We ran r²SCAN on Cu2NiMn3O8 (R-3m, #166) and found that its ρ_calc is 5.69 g/cm³, its energy relative to competing phases is -12 meV/atom and its cohesive energy per atom is 4.82 eV per atom.
When LuUB8 (Cmmm, #65) is calculated with r²SCAN, the ρ_calc is 8.37 g/cm³, the energy relative to competing phases is 11 meV/atom, the cohesive energy per atom is 6.50 eV per atom and the D(EF) is 0.21 per eV per atom.
We ran r²SCAN on SrRh4As3 (P4/mmm, #123) and found that its modulus of rigidity is 49 GPa and its Young's modulus E is 128 GPa.
In the lab, Ni5Sb2 (β') shows a formation enthalpy of -153 kJ/mol. When Ni5Sb2 (C2/m, #12) is calculated with r²SCAN, the formation energy from the elements is -0.1 eV per atom.
When LaPtAu (C2/m, #12) is calculated with GGA-PBE, the V/N is 23 A^3/atom.
When Cu3VO4 (C2/c, #15) is calculated with r²SCAN, the ρ_calc is 5.55 g/cm³, the energy relative to competing phases is 26 meV/atom and the cohesive energy per atom is 4.83 eV per atom.
We ran GGA-PBE on MnFe2F9 (P4/mmm, #123) and found that its ρ_calc is 3.17 g/cm³, its cohesive energy per atom is 4.27 eV per atom and its D(EF) is 0.17 per eV per atom.
We ran HSEsol on ZnAl2Se4 (Amm2) and found that its formation energy from the elements is -0.9 eV per atom.
We ran r2SCAN+rVV10 on anti-Ruddlesden–Popper Ba4As2O (I4/mmm, #139) and found that its net magnetic moment μ is 0.0 μB per atom.
When W7Co6 (R-3m, #166) is calculated with GGA-PBE, the incompressibility is 297 GPa.
In the lab, AgAlTe2 (I-42d) shows a band gap of 2.35 eV. We ran HSE on AgAlTe2 (I-42d, #122) and found that its computed direct gap Eg^dir is 2.12 eV.
We ran r²SCAN on Li2PdSb2 (P21/c) and found that its formation energy from the elements is -0.6 eV per atom.